rhombohedral In2Ni3S2 (R-3m), uniaxial strain ε = +3% along [0001] / GGA-PBEsol / average DOS within approximately ±0.2 eV of the Fermi level 0.533 states/eV per atom
W5Mo2N7 (P-6m2), -1% uniaxial strain along [0001] / r²SCAN / calculated band gap 0.00 eV
orthorhombic NiPtCo2 (Cmmm) / MACE-MPA-0 (machine-learned potential) / volume per atom 12.4 Å³ per atom
tetragonal Zn2HgPSb (P4mm) / LDA / calculated band gap 0.00 eV
trigonal AlGaIn6N8 (P3m1), (0001)-plane biaxial strain: +3%, cell clamped out of plane / LDA (remark: doubtful: the gap is so narrow that the bands may be inverted) / effective mass of electrons 0.04 m_e
orthorhombic MnTlNa4O4 (Pmn21) / PBE+U / a-axis lattice constant 8.591 Å / unit cell dimension b 5.974 Å / length of lattice vector c 5.993 Å
tetragonal H4AlNF4 (I4/mcm) / PBE+D3(BJ) / crystallographic density Dx 2.410 g/cm3 / average distance from each atom to its closest neighbor 1.418 Å / a-axis lattice constant 5.110 Å / length of lattice vector c 12.77 Å / mean distance between the aluminum site and the 6 closest atoms 1.824 Å [experimental value: a = 5.078, c = 12.715 Å]
anatase TiO2 (I41/amd), -2.4% uniaxial strain along [001] / GFN1-xTB (tight binding) (remark: without LO-TO splitting) / highest-frequency Γ mode without LO–TO splitting 528 cm-1 [experimental value: unstrained TiO2 (anatase, I41/amd): highest zone-centre phonon = 639 cm⁻¹ (powder, Raman)]
trigonal AlGaN2 (P3m1), P3m1 site ordering, fraction of unlike pairs = 50% / PBE+D3 (remark: doubtful: it includes the strain energy of another functional's geometry) / energy per atom referenced to the P3m1-ordered phase with 33% unlike pairs 0.803 meV per atom
rock-salt NiO / GGA-PBE (remark: not the ground state; doubtful) / average DOS within approximately ±0.2 eV of the Fermi level 0.707 states/eV per atom / Fermi-surface average of vF 3.105 10⁵ m/s / electron spin polarization in an energy window around EF -3.27 % / largest atomic spin magnetic moment 1.318 Bohr magnetons [experimental value: ordered moment = 1.94 μB (for Ni, at 2 K, by neutron diffraction, on a powder)]
monoclinic Mn2Ti7Na2O19 (C2/m) / PBE+U / formation enthalpy -2.99 eV per atom
tetragonal SnCuO2 (P4mm) / PBE+D3(BJ) / frequency of the lowest Γ-point optical mode (negative values denote imaginary frequencies) 149.0 cm-1